Computed values

tetragonal Heusler SnFeRh$_2$ by GGA-PBE => maximum magnetic moment on an individual atom 3.16 Bohr magnetons, J$_s$ 0.75 T, absolute spin polarisation at the Fermi level 49 %, E(lowest non-FM order) − E(FM) 48 meV per magnetic atom; vs expt.: saturation moment per atom 0.925 μB (tetragonally distorted Heusler, 4.2 K)
Ta$_2$HfFeO$_8$ (space group P2) by GGA-PBE => maximum magnetic moment on an individual atom 3.33 Bohr magnetons, J$_s$ 0.00 T, E(lowest non-FM order) − E(FM) -3 meV per magnetic atom
L10 PtCr by GGA-PBE => maximum magnetic moment on an individual atom 2.56 Bohr magnetons, J$_s$ 0.00 T, absolute spin polarisation at the Fermi level 0.0 %; vs expt.: PtCr (CuAu (L1_0) type, P4/mmm): ordered moment 2.24 μB (for Cr, 298 K, neutron diffraction)
TcFe$_2$MnO$_6$ (space group R3) by r2SCAN+U => maximum magnetic moment on an individual atom 4.03 Bohr magnetons, E(lowest non-FM order) − E(FM) -233 meV per magnetic atom
Nb$_2$MnS$_4$ (space group Cc) by r2SCAN+rVV10 => maximum magnetic moment on an individual atom 4.14 Bohr magnetons, J$_s$ 0.00 T, E(lowest non-FM order) − E(FM) -32 meV per magnetic atom
BiMnO3 (space group R-3) by r2SCAN+U => maximum magnetic moment on an individual atom 4.07 Bohr magnetons, J$_s$ 0.75 T, E(lowest non-FM order) − E(FM) 51 meV per magnetic atom; vs expt.: BiMnO3 (monoclinic perovskite, C2): ordered moment 3.2 μB (for Mn, 20 K, neutron powder diffraction); BiMnO3 (monoclinic perovskite, C2/c): saturation moment per atom 0.72 μB
Co$_4$Fe$_3$As (space group Im$\bar{3}$m) by GGA-PBE => maximum magnetic moment on an individual atom 2.85 Bohr magnetons, J$_s$ 1.85 T, absolute spin polarisation at the Fermi level 52 %, E(lowest non-FM order) − E(FM) 107 meV per magnetic atom
Cr$_8$O$_{21}$ (space group P$\bar{1}$) by r2SCAN+U => maximum magnetic moment on an individual atom 2.27 Bohr magnetons, J$_s$ 0.00 T, E(lowest non-FM order) − E(FM) -15 meV per magnetic atom
cubic perovskite RuBaO$_3$ by r²SCAN => maximum magnetic moment on an individual atom 1.23 Bohr magnetons, J$_s$ 0.39 T, absolute spin polarisation at the Fermi level 59 %, E(lowest non-FM order) − E(FM) 25 meV per magnetic atom; vs expt.: saturation moment per atom 0.16 μB (3C cubic perovskite)
Mn$_2$NaF$_6$ (space group P4$_2$/mnm) by GGA-PBE => maximum magnetic moment on an individual atom 3.74 Bohr magnetons, J$_s$ 0.89 T, absolute spin polarisation at the Fermi level 100 %, E(lowest non-FM order) − E(FM) 3 meV per magnetic atom
ScGdBaO$_4$ (space group Cmcm) by r²SCAN => maximum magnetic moment on an individual atom 6.84 Bohr magnetons, J$_s$ 0.00 T, E(lowest non-FM order) − E(FM) -3 meV per magnetic atom
MnYO$_3$ (space group R3) by r2SCAN+U => maximum magnetic moment on an individual atom 3.82 Bohr magnetons, J$_s$ 0.81 T, E(lowest non-FM order) − E(FM) 54 meV per magnetic atom; vs expt.: MnYO3 (hexagonal, P63cm): ordered moment 3.3 μB (for Mn, 10 K, neutron powder diffraction), saturation moment per atom 0.04 μB (in a saturating field, average per Mn over oxygen-deficient strained film on Al2O3 with coexisting ferromagnetic and antiferromagnetic regions, SQUID magnetometry)
LiMn(SO4)F (space group P-1) by r²SCAN => maximum magnetic moment on an individual atom 4.18 Bohr magnetons, J$_s$ 0.00 T, E(lowest non-FM order) − E(FM) -15 meV per magnetic atom
PdCoLiF$_6$ (space group R3) by GGA-PBE => maximum magnetic moment on an individual atom 2.70 Bohr magnetons, J$_s$ 0.21 T
V$_3$B$_2$O$_8$ (space group C2/m) by GGA-PBE => maximum magnetic moment on an individual atom 1.38 Bohr magnetons, J$_s$ 0.52 T
NiSr$_2$TlO$_5$ (space group Ima2) by r2SCAN+U => maximum magnetic moment on an individual atom 1.84 Bohr magnetons, J$_s$ 0.00 T, E(lowest non-FM order) − E(FM) -70.8 meV per magnetic atom